{"formula": "Ga1 In1 N1 Sb1", "sg": "R3m, rhombohedral", "case": "-0.8% [0001] uniaxial strain", "xc": "DFT-PBEsol", "cell volume per atom [A^3/atom]": 21.4}
{"formula": "LiInO2", "sg": "I41/amd", "case": "+1% uniaxial strain along [001]", "xc": "DFT-PBEsol", "theoretical minimum direct band gap [eV]": 2.534}
{"formula": "Ru2Ni", "sg": "P4/nmm", "case": "+2% biaxial strain in the (100) plane", "xc": "WC", "near-Fermi-level density of states (DOS, window half-width ≈ 0.2 eV) [states/eV per atom]": 1.337}
{"formula": "Bi1 Cu1 S2", "sg": "Pnma, orthorhombic", "case": "+3% [100] uniaxial strain", "xc": "GLLB-SC", "remark": "doubtful: the k-points may have missed a band edge, or a crossing of bands", "average electron effective mass [m_0]": 0.45}
{"formula": "Ag3 Au2 Na3 Se4", "sg": "Cm, monoclinic", "xc": "MACE-MPA-0 (machine-learned potential)", "cell volume per atom [A^3/atom]": 27.0}
{"formula": "Hf1 O4 Sn1", "sg": "Cmmm, orthorhombic", "case": "-2.4% [100] uniaxial strain", "xc": "PET-OMAD-S (machine-learned potential)", "remark": "without LO-TO splitting", "top zone-centre optical mode [cm-1]": 775}
{"formula": "TiZrS2Se2", "case": "sheet", "xc": "DFT-PBE", "work function [eV]": 5.56}
{"formula": "H2 Mn1 O2", "sg": "C2/m, monoclinic", "case": "+2% [100] uniaxial strain", "experimental value": "unstrained H2 Mn1 O2 (P-3m1): volume 8.20 Å³/atom (300 K, diffraction)", "xc": "rev-vdW-DF2", "cell volume per atom [A^3/atom]": 8.8}
{"formula": "NbP", "sg": "P-6m2", "case": "-2.25% biaxial strain in the (10-10) plane", "xc": "DFT (LDA)", "near-Fermi-level density of states (DOS, window half-width ≈ 0.2 eV) [states/eV per atom]": 0.314, "Fermi-surface average of vF [10⁵ m/s]": 3.511, "strain energy [meV/atom]": 19.04, "average in-plane stress (σxx + σyy)/2 (tensile > 0) [GPa]": -8.767}
{"formula": "Cd1 Mg2 Te4 Zn1", "sg": "P3m1, trigonal", "xc": "PW91", "theoretical band-gap energy [eV]": 1.18}
{"formula": "TaNbCo6", "sg": "P-6m2", "case": "+2.4% uniaxial strain along [1-100]", "xc": "DFT-PBEsol", "cell volume per atom [A^3/atom]": 11.6}
{"formula": "Nb1 O10 Sb2 Ta1", "sg": "Pm, monoclinic", "xc": "DFT-PBEsol", "unit cell dimension a [angstrom]": 3.864, "lattice parameter b [angstrom]": 3.827, "unit cell dimension c [angstrom]": 13.03, "crystal density [g cm⁻³]": 5.840, "mean nearest-neighbour (NN) spacing [angstrom]": 1.918, "β (conventional cell) [°]": 91.90}